{"formula": "As2 Cd1", "sg": "No. 98", "case": "uniaxial [110] strain of -1.5%", "xc": "PBEsol", "volume [Å³/atom]": 24.3}
{"formula": "Hf1 O8 Sn3", "sg": "No. 115", "case": "uniaxial [001] strain of -0.5%", "xc": "SevenNet-l3i5+D3(BJ) (machine-learned potential)", "volume [Å³/atom]": 14.0}
{"formula": "Mg2 Se1 Te1", "sg": "No. 129", "case": "superlattice period 4 + 4", "xc": "r2SCAN", "volume [Å³/atom]": 23.5}
{"formula": "Cs2 F6 Pd1", "sg": "No. 164", "xc": "LDA", "mean electronic relative permittivity": 2.662, "long-wavelength refractive index (mean over directions)": 1.632, "birefringence (extraordinary less ordinary index)": -0.036}
{"formula": "Ca1 O6 Zn5", "sg": "No. 21", "xc": "PBEsol", "volume [Å³/atom]": 12.5}
{"formula": "beta-Sn", "sg": "I41/amd", "xc": "optB88-vdW", "volume [Å³/atom]": 28.5, "experiment": "volume = 27.06 Å³/atom (298 K, diffraction)"}
{"formula": "Hf1 N2 Ta1 Ti2", "sg": "No. 6", "xc": "r2SCAN", "electron-phonon coupling constant λ": 0.418, "electrons' mean free path at 300 K [nm]": 4.140}
{"formula": "YPb2SbO6", "sg": "C2/m", "xc": "PBEsol", "lowest optical phonon at the zone centre (negative if imaginary) [cm⁻¹]": -29.56}
{"formula": "Nb1 Ru3", "sg": "No. 25", "xc": "TPSS", "density of states within about 0.2 eV of the Fermi level [states/eV per atom]": 1.030, "mean Fermi velocity [10⁵ m/s]": 3.675}
{"formula": "Al3 In1 N2 P2", "sg": "No. 8", "case": "in the InAl3N2As2 lattice", "xc": "HSE06", "remark": "doubtful", "theoretical smallest direct gap [eV]": 0.470}
{"formula": "Ca1 La2 Zn1", "sg": "No. 123", "case": "(100) in-plane biaxial strain of +0.8%", "xc": "PBEsol", "theoretical band gap [eV]": 0.00}
{"formula": "Mo2 S1 Se1 Te2", "sg": "No. 6", "xc": "optB88-vdW", "lowest optical phonon at the zone centre (negative if imaginary) [cm⁻¹]": 102.9}
{"formula": "Sc1 Ti3", "sg": "No. 63", "xc": "PBEsol", "bulk modulus [GPa]": 98}
{"formula": "CsCl-type AuMg", "xc": "WC", "theoretical band gap [eV]": 0.00}
{"formula": "Ba1 Cu2 Hf1 Te4", "sg": "No. 23", "xc": "HSE06", "theoretical smallest direct gap [eV]": 1.937}
{"formula": "Ti3Se2S4", "sg": "C2/m", "case": "at 1 GPa", "xc": "r2SCAN+D3(BJ)", "density of states within about 0.2 eV of the Fermi level [states/eV per atom]": 0.130}